* MoPbBa₂O₆ (space group P4/mmm): revPBE (remark: doubtful: it includes the strain energy of another functional's geometry) formation energy per atom -1.88 eV atom⁻¹
* Zn₂CdCu₂O₅ (space group R3m): r2SCAN+rVV10 electronic density of states near the Fermi level (within about 0.2 eV) 0.593 states/eV per atom
* Bi₂Co₂TiZr (space group P4̄m2), fixed ZrTiCo₂Sb₂ cell: HSE03 computed E_g^dir 1.152 eV
* SiGe (space group P2/c): PBE formation energy per atom 0.29 eV atom⁻¹
* In₂CTe (space group R3m), biaxially strained by +2% in the (0001) plane: MACE-MPA-0 (machine-learned potential) (remark: without LO-TO splitting) maximum zone-center phonon frequency (no LO-TO splitting) 452 cm-1
* magnesium titanium trioxide (space group C2/m), biaxially strained by +2% in the (001) plane: PBE lattice parameter along the a axis 12.85 Å, b 3.115 Å, cell length c 6.040 Å, mass density 3.431 g/cc, average nearest-neighbor distance ⟨d_NN⟩ 1.912 Å, minimum first-shell coordination distance d_min of Mg 1.957 Å; vs experimental value: unstrained MgTiO3 (R-3): density = 3.85 g/cm³
* R8 germanium, biaxially strained by -0.75% in the (112̄0) plane: PBEsol cell volume per atom 20.4 Å³/atom; vs experimental value: unstrained Ge (Fd-3m): volume = 22.63 Å³/atom (diffraction)
* fluorite-type mercury difluoride, 5 GPa: GW (G0W0@PBE) computed E_gap 2.65 eV
* ordered Na₀.₇₅Li₀.₂₅S (space group P3̄m1), biaxially strained by -1.2% in the (0001) plane: LDA electron effective mass 0.54 m0
* ordered Cd₀.₅Zn₀.₅S (space group P3m1), ε = +1.5% along [11̄00], all other strain components zero: PBE (remark: doubtful) static dielectric constant 10.1
* NbSi₅C₃Ge₃ (space group P3m1): PET-OMat-S (machine-learned potential) formation energy per atom 0.17 eV atom⁻¹
* Cd₂SnSe₃ (space group I4/mmm): PBE lattice parameter along the a axis 4.149 Å, cell length c 17.44 Å, mass density 6.421 g/cc, average nearest-neighbor distance ⟨d_NN⟩ 2.862 Å, minimum first-shell coordination distance d_min of Se 2.827 Å, longest Se bond length in the first coordination shell 2.961 Å
* PbSiGe₂ (space group Ima2), Ima2 ordered phase: PBEsol formation energy per atom 0.23 eV atom⁻¹
* AlInPt (space group F4̄3m): PET-OMAD-S (machine-learned potential) lowest optical phonon frequency at Γ (imaginary shown as negative) 163.1 cm-1
* platinum, biaxially strained by -0.8% in the (001) plane: PBE electronic density of states near the Fermi level (within about 0.2 eV) 1.749 states/eV per atom, average v_F 4.373 10⁵ m/s, total energy per atom referenced to zero strain 1.584 meV/atom, avg. in-plane stress (+ = tension) -2.200 GPa
* Ni₂CoCu₃P₃ (space group Amm2), biaxially strained by -1.5% in the (010) plane, cell otherwise fixed: PBE average nearest-neighbor distance ⟨d_NN⟩ 2.278 Å, minimum first-shell coordination distance d_min of P 2.191 Å, longest P bond length in the first coordination shell 2.497 Å
* mu-Nb6Fe7 (space group R-3m), +1% biaxial strain in the (0001) plane: MEAM (force field) cell volume per atom 14.6 Å³/atom
* GaInZn₃O₆ (space group R3m): LDA formation energy per atom -2.01 eV atom⁻¹
* SnZnO₂ (space group P4mm), 2 GPa: PET-OMat-S+D3(BJ) (machine-learned potential) cell volume per atom 15.3 Å³/atom
* Bi₂In₂Ni₃ (space group C2/m), biaxially strained by +4.5% in the (100) plane: r2SCAN+rVV10 computed E_gap 0.00 eV
* NiCo₃Fe₄ (space group P4/mmm): EAM (force field) cell volume per atom 11.4 Å³/atom
* L12 In₃Sc, biaxially strained by -1% in the (111) plane: r2SCAN (remark: doubtful) electronic density of states near the Fermi level (within about 0.2 eV) 0.478 states/eV per atom, average v_F 6.035 10⁵ m/s
* CdPbSSe (space group R3m), 4 GPa: revPBE+D3(BJ) reciprocal of the direction-averaged inverse hole effective mass 0.426 m0
* BiPbSbTe₄ (space group I4̄m2): r2SCAN lattice parameter along the a axis 6.294 Å, cell length c 12.69 Å, mass density 6.925 g/cc, average nearest-neighbor distance ⟨d_NN⟩ 3.106 Å, minimum first-shell coordination distance d_min of Te 3.082 Å, longest Te bond length in the first coordination shell 3.232 Å
* Ni₂CoRuSi₈ (space group P2/m): r2SCAN electronic density of states near the Fermi level (within about 0.4 eV) 0.232 states/eV per atom
* AuPSn₂O₆ (space group Pmm2): PBEsol cell volume per atom 14.0 Å³/atom
* Mn₄ScNaAs₄ (space group C2/m), biaxially strained by +1% in the (010) plane: PBEsol lattice parameter along the a axis 11.46 Å, b 3.801 Å, cell length c 7.628 Å, mass density 6.222 g/cc, average nearest-neighbor distance ⟨d_NN⟩ 2.470 Å, minimum first-shell coordination distance d_min of As 2.343 Å
* ordered HgTe₀.₇₅Se₀.₂₅ (space group P4̄3m), uniaxial strain ε = +0.8% along [110]: Stillinger-Weber (force field) total energy per atom referenced to zero strain 0.275 meV/atom, stress along the uniaxial loading direction (positive for tension) 0.324 GPa
* Zn2PbBi (space group Pm): PBE lattice parameter along the a axis 4.329 Å, b 4.237 Å, cell length c 5.721 Å, mass density 9.289 g/cc, average nearest-neighbor distance ⟨d_NN⟩ 2.834 Å, lattice angle β of the conventional cell 111.3 degrees
* Li (space group Fm-3m), +3% biaxial strain in the (111) plane, other dimensions held: MS2 electronic density of states near the Fermi level (within about 0.2 eV) 0.481 states/eV per atom, average v_F 8.271 10⁵ m/s, total energy per atom referenced to zero strain 4.039 meV/atom, avg. in-plane stress (+ = tension) 0.969 GPa
* MoSTe (space group P3̄m1), biaxially strained by -0.8% in the (0001) plane: GW (G0W0@LDA) computed E_gap 0.60 eV
* TiSiC₂ (space group P6₃mc), fixed ZrSiC₂ cell: PBE computed E_gap 1.06 eV